Simulation summary

r2SCANh predicts that CrNaSi2O6 (space group C2/c, monoclinic) has a bulk elastic modulus of 137 GPa. Experiment gives it a bulk modulus of 127.5 GPa (single crystal, single-crystal X-ray P-V data to 9.28 GPa).
SCAN predicts that α-As2Te3 (space group C2/m) has a bulk elastic modulus of 21 GPa. In the lab, it shows a bulk modulus of 24 GPa (powder, high-pressure X-ray diffraction).
PBE0 predicts that Ca2N (space group R-3m, rhombohedral) has a bulk elastic modulus of 36 GPa. Measurements on Ca2N (R-3m) find a bulk modulus of 48.9 GPa (powder, synchrotron XRD in a diamond anvil cell without pressure medium).
optB86b-vdW predicts that Th3P4-type La3S4 has a bulk elastic modulus of 82 GPa. Experiment gives it a bulk modulus of 74 GPa.
RPA predicts that C15 TaV2 (space group Fd-3m) (on the r2SCAN structure) has a bulk elastic modulus of 193 GPa. Measurements on it find a bulk modulus of 200 GPa (C15, at low temperatures).
MS2, Reuss's bound, as under hydrostatic pressure gives magnesite (MgCO3) a bulk elastic modulus of 112 GPa. As measured, it has a bulk modulus of 113.8 GPa (calcite type, 298 K, adiabatic, Hill average from measured single-crystal stiffnesses, ultrasonic pulse).
LDA gives CoPt3 (space group Pm-3m) a bulk elastic modulus of 289 GPa.
B3LYP predicts that K2CaC2O6 (space group R-3m, rhombohedral) has a bulk elastic modulus of 44 GPa. In the lab, it shows a bulk modulus of 48.8 GPa (single crystal, 298 K, single-crystal synchrotron XRD in helium to 6 GPa).
r²SCAN predicts that CsMnBr3 (space group P63/mmc) has a bulk elastic modulus of 15 GPa.
OFR2 predicts that pyrite CoS2 has a bulk elastic modulus of 126 GPa. Experiment gives it a bulk modulus of 94 GPa (X-ray diffraction in a diamond anvil cell).
RPBE gives BaV2O6·H2O (space group P212121) (remark: it relaxed far from the starting structure) a bulk elastic modulus of 15 GPa.
PET-MAD, Reuss's bound at 300 K, on a structure that the potential relaxed and DFT didn't gives chalcopyrite ZnGeP2 (space group I-42d, tetragonal) a bulk elastic modulus of 73 GPa. Measurements on it find a bulk modulus of 79 GPa (energy-dispersive x-ray diffraction in a diamond anvil cell).
vdW-DF2 gives CdSiP2 (space group I-42d, tetragonal) a bulk elastic modulus of 62 GPa. When it is measured, the bulk modulus is 97 GPa (chalcopyrite).
optB88-vdW predicts that TiOCl (space group Pmmn, orthorhombic) has a bulk elastic modulus of 42 GPa. When TiOCl (Pmmn) is measured, the bulk modulus is 31 GPa (orthorhombic layered oxyhalide, ambient-pressure phase, 300 K, synchrotron x-ray powder diffraction).
HSEsol gives zinc-blende InP a bulk elastic modulus of 74 GPa. Measurements on InP (F-43m) find a bulk modulus of 71.1 GPa (zincblende, 300 K, derived from measured elastic constants, ultrasonic wave velocity).
BLYP gives CaSnO3 (space group Pnma) a bulk elastic modulus of 133 GPa. As measured, it has a bulk modulus of 162.6 GPa (single crystal, single-crystal X-ray diffraction under pressure).
r2SCAN+D4 predicts that Na3Li(SO4)2·6H2O (space group R3c, rhombohedral) has a bulk elastic modulus of 36 GPa.
PBEsol predicts that SmAlO3 (space group Pnma) has a bulk elastic modulus of 193 GPa. When it is measured, the bulk modulus is 198 GPa (orthorhombic perovskite, Brillouin scattering).
vdW-DF3-opt2 predicts that orthorhombic OsB2 (space group Pmmn) has a bulk elastic modulus of 318 GPa. When it is measured, the bulk modulus is 343 GPa (equation of state).
PBE+D3 gives ReB4 (space group P63/mmc, hexagonal) a bulk elastic modulus of 324 GPa.
r2SCANh gives cubic RbBH4 (space group F-43m, cubic) a bulk elastic modulus of 14 GPa. Experimentally, RbBH4 (Fm-3m) has a bulk modulus of 14.5 GPa.
AM05 gives rock-salt KBr (space group Fm-3m) a bulk elastic modulus of 13 GPa. In experiments on it, the bulk modulus is 14.8 GPa (rocksalt, 293 K).
r2SCAN+D3, Reuss's bound, as under hydrostatic pressure gives HgCs2Cl4 (space group Pnma, orthorhombic) a bulk elastic modulus of 11 GPa.
rev-vdW-DF2, Reuss's bound, as under hydrostatic pressure gives Cu4YBa2O8 (space group Cmmm, orthorhombic) a bulk elastic modulus of 111 GPa. In experiments on it, the bulk modulus is 120 GPa (adiabatic).
r2SCAN, Reuss's bound at 300 K predicts that orthorhombic CaGeO3 perovskite has a bulk elastic modulus of 189 GPa. Measurements on CaGeO3 (Pnma) find a bulk modulus of 198 GPa (orthorhombic GdFeO3-type perovskite, ceramic, ultrasonic measurement).
r²SCAN predicts that goslarite (ZnSO4·7H2O) has a bulk elastic modulus of 28 GPa.
revTPSS predicts that mullite-type Mn2BiO5 has a bulk elastic modulus of 151 GPa. In the lab, it shows a bulk modulus of 138 GPa (synchrotron powder XRD in diamond anvil cell).
MS2 gives TbPO4 (space group I41/amd, tetragonal) a bulk elastic modulus of 150 GPa.
HSE06 gives InNbO4 (space group P2/c) a bulk elastic modulus of 186 GPa. Measurements on it find a bulk modulus of 179 GPa (wolframite).
r²SCAN gives Al2W3O12 (space group Pbcn) a bulk elastic modulus of 54 GPa.
rev-vdW-DF2 gives Cs2AgBiCl6 double perovskite (space group Fm-3m) a bulk elastic modulus of 29 GPa.
vdW-DF3-opt2 predicts that spinel Cr2FeO4 has a bulk elastic modulus of 188 GPa. In experiments on Cr2FeO4 (Fd-3m), the bulk modulus is 203.3 GPa (chromite, spinel, single crystal, 298 K, adiabatic).